PET-OMAD-S (machine-learned potential) predicts that AlSiCN in No. 156 has an incompressibility of 199 GPa. LC-ωPBE predicts that Cu2CaSiSe4 in No. 121 has an incompressibility of 57 GPa. GGA-PBEsol gives TiCr5Ga2 in P-4m2 an incompressibility of 213 GPa. GGA-PBEsol gives HfCuNi in No. 107 an incompressibility of 165 GPa. HISS predicts that LiIrS2 in No. 164 has an incompressibility of 86 GPa. r²SCAN gives Mg2SnGeAs4 in No. 82 an incompressibility of 57 GPa. GGA-PBEsol gives Zn2Sn2SbP3 in C2 an incompressibility of 65 GPa. GGA-PBEsol predicts that TaTi2Mo9 in Immm has an incompressibility of 246 GPa. LDA gives LaSb2O4Br in No. 123 an incompressibility of 81 GPa. PET-OMat-S (machine-learned potential) predicts that Ni2CuGa in No. 139 has an incompressibility of 167 GPa. GGA-PBEsol predicts that BaRu2C2 in I4/mmm has an incompressibility of 116 GPa. GGA-PBEsol predicts that KNa2Bi in Fm-3m (on the lattice of KNa2Sb) has an incompressibility of 23 GPa. PET-OMat-S+D3(BJ) (machine-learned potential) gives BaSrAl4S4Se4 in No. 21 an incompressibility of 36 GPa. PET-MAD-S 1.6 (machine-learned potential) gives TiMo2Ru in No. 71 an incompressibility of 172 GPa. GFN1-xTB (tight binding) predicts that Pb5SnTe6 in No. 12 has an incompressibility of 98 GPa. PET-OMAD-S (machine-learned potential) gives RuCuTi2 in No. 225 an incompressibility of 165 GPa. PET-MAD-S 1.6 (machine-learned potential) predicts that RbLi2InCl6 in No. 148 has an incompressibility of 17 GPa. PET-MAD-S 1.6 (machine-learned potential) gives TiRuAl2 in No. 216 an incompressibility of 164 GPa. MACE-MPA-0 (machine-learned potential) predicts that MnSnNi10 in C2/m has an incompressibility of 176 GPa. HSE predicts that Ni2CuGa3 in No. 164 has an incompressibility of 150 GPa. PET-MAD-S 1.6 (machine-learned potential) predicts that Zr2Ge in No. 140 has an incompressibility of 113 GPa. PET-OMat-S (machine-learned potential) gives Cu2Ag5 in No. 12 an incompressibility of 97 GPa. PET-OMAD-S (machine-learned potential) predicts that hexagonal Na3P in P63/mmc has an incompressibility of 25 GPa. In the lab, it shows a bulk modulus of 26.5 GPa (hexagonal Na3As-type, powder, 300 K, XRD pressure-volume data). HSE predicts that RhPtGe in No. 216 has an incompressibility of 211 GPa.